DFT results

1. Ca3Ta4O12F2 (R-3m): r2SCAN volume 13.5 Å³/atom
2. K11Pt4(HSO3)4(SO3)4Br2Cl7 (P1), no spin: r2SCAN volume 19.1 Å³/atom
3. LuTi7N8 (Fm-3m): r2SCAN volume 9.9 Å³/atom
4. Zn11Fe6Ti6O32 (R32): r2SCAN+U volume 10.9 Å³/atom
5. LiMgZr2Pd2 (P4mm): r2SCAN volume 17.9 Å³/atom
6. RhIrPt (P4/nmm): r2SCAN volume 14.4 Å³/atom
7. Ti4Ta2Sn3C4 (P-6m2): LDA volume 13.8 Å³/atom
8. BiAl(BO3)2 (P63/m): r2SCAN volume 10.2 Å³/atom
9. CuMgO2 (Cmme): r2SCAN+U volume 9.4 Å³/atom
10. CaYO2 (P4/nmm): r2SCAN volume 13.7 Å³/atom
11. HfSiO (Cmcm): r2SCAN volume 14.2 Å³/atom
12. LiCuO2 (C2/m): r2SCAN+U volume 9.3 Å³/atom
13. wolframite-type InVO4 (P2/c): r2SCAN volume 11.0 Å³/atom; vs experimental value: InVO4 (Cmcm): volume 13.53 Å³/atom (diffraction)
14. Ti2W3N6 (P63/mcm): r2SCAN volume 10.3 Å³/atom
15. KPtGa4Ge2 (R-3m): r2SCAN+rVV10 volume 21.7 Å³/atom
16. ScTi2Ru3 (Cmmm): r2SCAN volume 15.0 Å³/atom
17. Sr4Sc2O6Te (I4/mmm): r2SCAN+rVV10 volume 17.3 Å³/atom
18. Mo3Sb6As (I4/mmm): r2SCAN+rVV10 volume 21.4 Å³/atom
19. calcite (CaCO3): HSE06 volume 12.4 Å³/atom; vs experimental value: volume 12.25 Å³/atom (diffraction)
20. KLiAgAsS4 (I-4): r2SCAN+rVV10 volume 22.5 Å³/atom
21. Ti7TeO16 (P1): r2SCAN volume 11.8 Å³/atom
22. antifluorite Na2O: r2SCAN volume 13.8 Å³/atom; vs experimental value: volume 14.25 Å³/atom (diffraction)
23. Ta5C4H (I4/m): r2SCAN volume 10.9 Å³/atom
24. Ni(NO3)2 (C2/c): r2SCAN+U+rVV10 volume 12.9 Å³/atom; vs experimental value: Ni(NO3)2 (Pa-3): volume 10.85 Å³/atom (diffraction)
25. CdSnAs2 (R3m): r2SCAN+rVV10 volume 28.2 Å³/atom
26. Bi3SbO8 (P-1): HSE06 volume 13.9 Å³/atom
27. Ta4NbRe5 (I4/mmm): r2SCAN volume 16.2 Å³/atom
28. HfInB (P-3m1): r2SCAN volume 16.3 Å³/atom
29. Ba4CuNiTi2O12 (Cm): r2SCAN volume 13.1 Å³/atom
30. Sr15Ti16SnO48 (R3): HSE06 volume 11.9 Å³/atom
31. Cs8Hf2Zr2Ti11GeO35Te (P1): r2SCANh volume 18.0 Å³/atom
32. bridgmanite (MgSiO3): r2SCAN volume 8.1 Å³/atom; vs experimental value: volume 8.13 Å³/atom (diffraction)